First-principles data

Task: estimate the r2SCAN result for otavite (CdCO3) (R-3c).
Answer: density 4.944 g/cm³, mean distance to the nearest neighbour 1.494 Å, lattice constant a 4.964 Å, lattice constant c 16.29 Å and mean distance from the Cd site to its 6 nearest neighbours 2.305 Å
Experiment gives it a density of 5.024 g/cm³ (otavite, from X-ray cell) and a = 4.92, c = 16.296 Å (X-ray powder diffraction).

Q: What does r2SCAN give for Al4Ge (R-3m) (remark: doubtful: it includes the strain energy of another functional's geometry)?
A: The energy of formation is 0.26 eV per atom.

Q: What does PBE give for NbHfC2 (P4/mmm)?
A: The density of states within about 0.2 eV of the Fermi level is 0.303 states/eV per atom, the shear modulus (Hill average) is 201.9 GPa, the Young's modulus (Hill average) is 485.1 GPa, the elastic constant C11 is 524.3 GPa, the elastic constant C12 is 169.9 GPa and the elastic constant C13 is 108.4 GPa.

Task: estimate the PBEsol+D3 result for BaB2S4 (Cc) (+1.2% biaxial strain in the (100) plane).
Answer: hole mass (harmonic mean over directions) 1.322 m_e, energy relative to the unstrained cell 1.643 meV/atom and mean in-plane stress, positive in tension 1.039 GPa

Task: estimate the PBE result for Al (relaxed from R-3m).
Answer: density 2.722 g/cm³, mean distance to the nearest neighbour 2.855 Å, lattice constant a 4.038 Å and shortest distance from Al to another atom 2.855 Å
As measured, Al (Fm-3m) has a density of 2.7 g/cm³ (cast) and a = 4.049 Å (298 K).

Task: estimate the GFN1-xTB (tight binding) result for GeSi5C6 (P3m1) (constrained to the SnSi5C6 lattice).
Answer: hole mass (harmonic mean over directions) 0.927 m_e

Task: estimate the TPSS result for PbAu3 (Fm-3m).
Answer: volume 20.1 Å³ per atom

Task: estimate the PBE0@PBE result for a sheet of Ga3Te2Se (both in-plane lattice constants changed by +1.5%) (remark: doubtful).
Answer: ionization potential 6.04 eV

Q: What does HSE06 give for Pt3PdZr4Si4 (Pm)?
A: The calculated band gap is 0.00 eV.

Q: What does PBEsol give for AgMg2Li (Fm-3m) (+0.75% uniaxial deformation along [111])?
A: The calculated band gap is 0.00 eV.

Task: estimate the r2SCAN result for AlGaIn2O6 (R3).
Answer: volume 10.6 Å³ per atom

Q: What does PBEsol give for NbTi2N3 (Immm) (under biaxial strain of +2% in the (100) plane)?
A: The density of states within about 0.2 eV of the Fermi level is 0.447 states/eV per atom.